Calculated properties

According to DFT (PBEsol), Co5Cu2Al7 in P4/mmm has a calculated band gap of 0.00 eV.
At the r²SCANh level, NaTaI6 in C2/m, monoclinic (-1% biaxial strain in the (010) plane) shows a calculated band gap of 1.75 eV.
According to HSE06 hybrid DFT, GaSe2 in P1, triclinic has a calculated band gap of 1.46 eV.
According to HSE06 hybrid DFT, Y2CF2 in P-3m1, trigonal has a calculated band gap of 1.95 eV.
At the DFT (PBEsol) level, W4Ir3RhCo2 in C2, monoclinic (on the lattice of Ru4Ir3RhCo2) shows a calculated band gap of 0.00 eV.
According to HSE06 hybrid DFT, K2VI5Br in I4mm, tetragonal has a calculated band gap of 0.97 eV.
At the r2SCAN meta-GGA level, RhPt2AlGa in Cmmm, orthorhombic (+2.4% biaxial strain in the (100) plane) shows a calculated band gap of 0.00 eV.
At the non-SCC DFTB+LJ (tight binding) level, C26H28N4O2 in P21/c, monoclinic (at 1 GPa) shows a calculated band gap of 1.94 eV.
At the HSE06 hybrid DFT level, MgCd2Y3Au2Ag in Ama2 shows a calculated band gap of 0.00 eV.
At the SOGGA11-X level, N3Cl in Cmc21 (at 4 GPa) shows a calculated band gap of 5.58 eV.
According to DFT (PBEsol), V2Ir3Hg in P4/mmm, tetragonal (on the lattice of V2Ir3Zn) has a calculated band gap of 0.00 eV.
At the DD-r²SCANH level, C6F4I2 in P21/c (+2% biaxial strain in the (001) plane, other dimensions held) shows a calculated band gap of 5.69 eV.
At the GLLB-SC level, ullmannite-type IrBiSe (-1.6% uniaxial strain along [111]) shows a calculated band gap of 0.65 eV.
At the HSE06 hybrid DFT level, RbK4CuSb2 in R-3m, rhombohedral shows a calculated band gap of 1.40 eV.
According to DFT (PBEsol), Co3Pd2 in P-3m1, trigonal has a calculated band gap of 0.00 eV.
According to HSE06 hybrid DFT, Ta4VTi5 in P4/mmm (on the lattice of Ta4VMn5) has a calculated band gap of 0.00 eV.
According to vdW-DF-cx, MgPb2SnTe4 in P2/m, monoclinic has a calculated band gap of 0.18 eV.
At the DFT (PBEsol) level, Sc2Ag2Cu2MgIn in P-4m2 (on the lattice of Sc2Ag2Cu2InGa) shows a calculated band gap of 0.00 eV.
At the B3LYP level, Tl2CaPbBr6 in Fm-3m, cubic shows a calculated band gap of 4.28 eV.
At the PBEsol0 level, La3AuO6 in P2/m, monoclinic shows a calculated band gap of 4.02 eV.
At the GW (G0W0@r²SCAN) level, BiS2 in C2/m, monoclinic (+0.8% uniaxial strain along [001]) shows a calculated band gap of 1.63 eV. Experiment gives unstrained BiS2 (C2/m) an optical gap of 1.1 eV (at an unstated temperature, by UV-Vis-NIR spectroscopy).
At the HSE06 hybrid DFT level, La5Ag2Sn in I4/mcm, tetragonal shows a calculated band gap of 0.00 eV.
At the SG4 level, VCrIr10 in Imm2 shows a calculated band gap of 0.00 eV.
At the DFT-LDA level, SrNbAsO2 in P4/mmm, tetragonal shows a calculated band gap of 0.00 eV.
At the B3LYP level, LaFCl2 in R3m, rhombohedral (+1.5% uniaxial strain along [1-100], other dimensions held) shows a calculated band gap of 6.27 eV.
According to rVV10, C7H3F2As in P21/m (at 2 GPa) has a calculated band gap of 1.79 eV.
At the HSE06 hybrid DFT level, PbSi5Ge6 in P3m1, trigonal (at 1 GPa) shows a calculated band gap of 0.00 eV.
According to HSE06 hybrid DFT, Hg2Zn3S5 in R3m (-3% uniaxial strain along [1-100]) has a calculated band gap of 1.53 eV.
According to PBEsol+DMFT, VWZn in P3m1, trigonal has a calculated band gap of 0.00 eV.
According to DFT (PBEsol), Sc5AsO4 in Immm, orthorhombic has a calculated band gap of 0.00 eV.
According to r²SCAN+rVV10, YbMn2Ge2 in I4/mmm, tetragonal (remark: not the ground state; 4f levels left out) has a calculated band gap of 0.00 eV.
According to PBEsol+DMFT, CaCrO2 in P4/mmm (remark: not the ground state) has a calculated band gap of 1.71 eV.